{"formula": "Fe13Zn3", "sg": "Pm-3m", "xc": "r²SCAN", "magnetic moment [μB/atom]": 2.10}
{"formula": "Gd2O9W2", "sg": "P21/c", "xc": "r2SCAN+U", "remark": "the magnetic order is undecided", "magnetic moment [μB/atom]": 0.00}
{"formula": "CuNi2", "sg": "P-3m1", "xc": "r²SCAN", "magnetic moment [μB/atom]": 0.42}
{"formula": "Ba7Sr8MnO16", "sg": "C2/m", "xc": "r2SCAN0", "remark": "the magnetic order is undecided", "magnetic moment [μB/atom]": 0.00}
{"formula": "LaIn15Sb16", "sg": "Cm", "xc": "r2SCAN+rVV10", "magnetic moment [μB/atom]": 0.00}
{"formula": "Ni5Si2", "sg": "Cccm", "xc": "PBEsol", "magnetic moment [μB/atom]": 0.00}
{"formula": "Fe9Ir3B4", "sg": "Pm", "xc": "r²SCAN", "magnetic moment [μB/atom]": 1.52}
{"formula": "BaGe7N10", "sg": "Pc", "xc": "HSE06", "magnetic moment [μB/atom]": 0.00}
{"formula": "CrF4Rb", "sg": "Pbcm", "xc": "r2SCAN+U", "magnetic moment [μB/atom]": 0.00}
{"formula": "AuInZr6", "sg": "Pm-3", "xc": "r²SCAN", "magnetic moment [μB/atom]": 0.00}
{"formula": "F48N7O16PSb8", "sg": "Immm", "xc": "optB86b-vdW", "magnetic moment [μB/atom]": 0.00}
{"formula": "GdMg", "sg": "P4/mmm", "xc": "r²SCAN", "magnetic moment [μB/atom]": 0.00, "experimental value": "GdMg (Pm-3m): net moment 2.5 μB/atom (roughly, the net moment of a canted state, at a low temperature, by magnetisation measurements)"}
{"formula": "Ba4Te3", "sg": "I-43d", "xc": "r²SCAN", "magnetic moment [μB/atom]": 0.28}
{"formula": "As3Ba5", "sg": "P63/mcm", "xc": "r²SCAN", "remark": "the magnetic order is undecided", "magnetic moment [μB/atom]": 0.12}
{"formula": "BiO3Tm", "sg": "R3c", "xc": "HSE06", "remark": "4f moments left out", "magnetic moment [μB/atom]": 0.00}
{"formula": "Ba16Mn7O32Ti", "sg": "C2/m", "xc": "r2SCAN+U", "remark": "the magnetic order is undecided", "magnetic moment [μB/atom]": 0.05}
{"formula": "CdMg4Se5", "sg": "P3m1", "xc": "r²SCAN", "magnetic moment [μB/atom]": 0.00}
{"formula": "CaO6PbTi2", "sg": "Amm2", "xc": "r²SCAN", "magnetic moment [μB/atom]": 0.00}
{"formula": "N4ZnZr8", "sg": "I4/m", "xc": "PBEsol", "magnetic moment [μB/atom]": 0.00}
{"formula": "Hf7Ru(P2O7)8", "sg": "P1", "xc": "r²SCAN", "remark": "the magnetic order is undecided", "magnetic moment [μB/atom]": 0.03}
{"formula": "Tl3Co(NO2)6 (thallium cobaltinitrite)", "sg": "Fm-3", "xc": "r2SCAN+rVV10", "magnetic moment [μB/atom]": 0.00}
{"formula": "Sr(SCN)2 (strontium thiocyanate)", "sg": "C2/c", "xc": "HSE06", "magnetic moment [μB/atom]": 0.00}
{"formula": "Ag2ZnSnS4 (silver zinc tin sulfide)", "sg": "I-4", "xc": "r²SCAN", "magnetic moment [μB/atom]": 0.00}
{"formula": "O2Ti3", "sg": "R-3c", "xc": "r²SCAN", "magnetic moment [μB/atom]": 0.00}